DFT results

| Compound | Symmetry | Case | Method | Remark | Volume per atom [Å³/atom] | expt. |
|---|---|---|---|---|---|---|
| NbSi2C3 | P6_3mc | - | MACE-MPA-0 (machine-learned potential) | - | 12 | - |
| BaCa | Pm-3m | - | DFT (PBEsol) | - | 49 | - |
| BaAu2SiTe4 | I222 | - | WC | - | 31 | - |
| Ga2AlN2P | Imm2 | +1% biaxial strain in the (100) plane | hybrid DFT (HSE06) | - | 14 | - |
| KAuICl | R3m | - | optPBE-vdW | doubtful: it relaxed to a cell whose proportions differ from the given one's by over 8% | 44 | - |
| L21 Co2MnSb | - | - | DFT (r2SCAN) | - | 13 | - |
| nitrogen | C222_1 | - | r2SCAN+D3(BJ) | doubtful: two programs disagree under rVV10 | 21 | - |
| Mg2Li | C2/c | - | HISS | - | 22 | - |
| BaAg2GeS2Te2 | C2 | - | SCAN+rVV10 | - | 27 | - |
| BaSrLaHfO6 | Cm | - | HSEsol | - | 16 | - |
| cobalt disilicide | P4/mmm | - | DFT (PBEsol) | - | 12 | CoSi2 (Fm-3m): volume 12.87 Å³/atom (diffraction) |
| CGeSi4 | P3m1 | - | DFT (r2SCAN) | - | 17 | - |